First-principles data

At the PBE level, TaWN2 (space group #44) ((001) in-plane biaxial strain of +1%) shows a maximum first-shell Ta–neighbour separation r_max of 2.229 angstrom and an εzz (z normal to the (001) plane) of -0.588 %. According to PET-OMat-S (machine-learned potential), Fe3AlB (space group #221) has an E_form of -0.15 eV atom⁻¹. At the LDA level, MoVS3Te (space group #156) ((0001) in-plane biaxial strain of +1.2%) shows a magnetization M of 0.02 μ_B/atom. At the HSE06@PBE level, Ba3SSe2 (space group #187) shows a calculated minimum direct band gap of 3.149 eV. At the r2SCAN level, ZrTaC2 (space group R-3m) shows a DOS within ~0.2 eV of EF of 0.271 states/eV per atom and an avg. Fermi velocity vF of 7.652 10⁵ m/s. According to LDA, zinc-blende aluminium phosphide (remark: without LO-TO splitting) has an ω_max(Γ) of 439 1/cm. Experimentally, it has a zone-centre TO phonon of 13.2 THz, or 440.3 cm⁻¹. At the PBE level, alpha-silicon nitride (+2.4% axial strain along [0001] at fixed cross-section) (remark: doubtful) shows an E_strained − E_unstrained of 7.946 meV/atom. At the rSCAN level, CoPt2Al (space group #160) shows a DOS within ~0.2 eV of EF of 0.531 states/eV per atom, an avg. Fermi velocity vF of 4.864 10⁵ m/s, a spin polarization P close to the Fermi level of -7.76 % and a largest atomic spin magnetic moment of 1.652 μ_B. According to PBE, an ultrathin sheet of ScSnSbS4 (remark: doubtful) has an E_vac − E_CBM of 4.32 eV. According to TPSS, V5B2Si T2 phase (biaxially strained by +2% in the (001) plane, cell otherwise fixed) has a DOS within ~0.4 eV of EF of 0.502 states/eV per atom. At the LDA (VWN) level, TiSnS4 (space group #164) (remark: doubtful: the gap is so narrow that the bands may be inverted) shows a CBM effective mass of 0.62 m_0. At the r²SCAN+rVV10 level, zirconium tetraiodide (space group #13) shows a calculated minimum direct band gap of 2.066 eV. At the PBEsol level, PtNiTe2 (space group #160) ((0001) in-plane biaxial strain of +0.8%) shows a length of lattice vector a of 3.900 angstrom, a lattice parameter c of 18.98 angstrom, a density ρ of 10.14 g/cc, an average nearest-neighbor distance of 2.537 angstrom, a shortest Pt–neighbor distance in the first coordination shell of 2.583 angstrom and a maximum first-shell Pt–neighbour separation r_max of 2.608 angstrom. At the HSE06 level, an ultrathin sheet of MnBi2Te4 (+1.6% in-plane biaxial strain) (remark: doubtful: the step to a band edge, which was taken from another method's bands, may not hold here) shows a calculated band gap of 1.34 eV. At the PBE level, ordered W0.5Mo0.5N (space group #164) (biaxially strained by -1.5% in the (0001) plane, cell otherwise fixed) shows an average nearest-neighbor distance of 2.168 angstrom, a shortest N–neighbor distance in the first coordination shell of 2.166 angstrom and a maximum first-shell N–neighbour separation r_max of 2.173 angstrom. At the PBEsol level, RuCo3Si4 (space group #146) (biaxially strained by +4.5% in the (10-10) plane, cell otherwise fixed) shows a magnetization M of 0.12 μ_B/atom. According to HSE06@PBE, H2TaNbO6 (space group #146) has a calculated band gap of 4.26 eV. According to PBEsol, Ba2Mn3As2O2 (space group #119) (-3% axial strain along [110] at fixed cross-section) has a magnetization M of 0.44 μ_B/atom. According to PBE0@PBE, Tl3PBr6 (space group Fm-3m) has a calculated band gap of 1.77 eV. At the PBE level, GaY2H9 (space group #164) shows an E_form of -0.05 eV atom⁻¹. At the PET-OMat-S (machine-learned potential) level, h-magnesia (space group #194) (biaxially strained by -2.4% in the (11-20) plane, cell otherwise fixed) shows an E_strained − E_unstrained of 12.34 meV/atom and a direction-averaged in-plane stress σip (positive for tension) of -7.612 GPa. At the PBE level, RbCu4S3 (space group #123) (applied [110]–[001] shear of +1.8%) shows a calculated band gap of 0.00 eV. At the SevenNet-l3i5 (machine-learned potential) level, Sr2CaRu3O9 (space group #123) shows a Hill-averaged shear modulus GH of 52.48 GPa, an isotropic Young's modulus in the Voigt–Reuss–Hill (VRH) scheme of 141.2 GPa, a single-crystal elastic constant C11 of 227.7 GPa, a single-crystal elastic constant C12 of 118.5 GPa, a single-crystal elastic constant C13 of 114.5 GPa and a single-crystal elastic constant C33 of 217.2 GPa. According to PBEsol, PdIrCo4Pt2 (space group #10) has a DOS within ~0.2 eV of EF of 1.129 states/eV per atom, a spin polarization P close to the Fermi level of -51.30 % and a largest atomic spin magnetic moment of 1.893 μ_B. According to PBE+D3(BJ), ordered InTe0.5Se0.5 (space group #160) has a single-crystal elastic constant C44 of 9.91 GPa and a ν_VRH of 0.275. According to PBE, EuBaHfTiO6 (space group F-43m) (-1% biaxial strain in the (001) plane) has a magnetization M of 0.70 μ_B/atom. At the r2SCAN level, ordered Mg0.5Zn0.5Se (space group #160) (at 4.5 GPa) shows a cell volume per atom of 22.8 Å3/atom. According to PBE, bismuth oxytelluride (space group #139) has a density ρ of 9.177 g/cc, an average nearest-neighbor distance of 2.587 angstrom, a length of lattice vector a of 4.025 angstrom, a lattice parameter c of 12.90 angstrom and a Te-site bond length averaged over the 20 nearest neighbours of 3.713 angstrom. When Bi2O2Te (I4/mmm) is measured, a = 3.98, c = 12.7 Å (tetragonal layered). According to PBE+D3(BJ), InSb3Se3Te3 (space group #8) has a density ρ of 6.247 g/cc, an average nearest-neighbor distance of 2.761 angstrom, a length of lattice vector a of 14.66 angstrom, a b of 4.056 angstrom, a lattice parameter c of 9.867 angstrom and a conventional unit-cell parameter β of 94.61 degrees. At the GW (G₀W₀@PBE) level, ruthenium monosilicide (space group #198) (cell parameters taken from FeSi) (remark: doubtful: the step to a band edge, which was taken from another method's bands, may not hold here) shows a calculated minimum direct band gap of 0.226 eV. According to LDA, a sheet of SnPbSSe (+0.75% biaxial strain in its plane) has an average nearest-neighbor distance of 2.640 angstrom, a vertical distance between the top and bottom atoms of 2.729 angstrom, a shortest Sn–neighbor distance in the first coordination shell of 2.552 angstrom and a maximum first-shell Sn–neighbour separation r_max of 2.552 angstrom. According to r2SCAN, ordered Ta0.5Nb0.5As (space group #44) ((001) in-plane biaxial strain of -1%) (remark: without LO-TO splitting) has an ω_max(Γ) of 271 1/cm.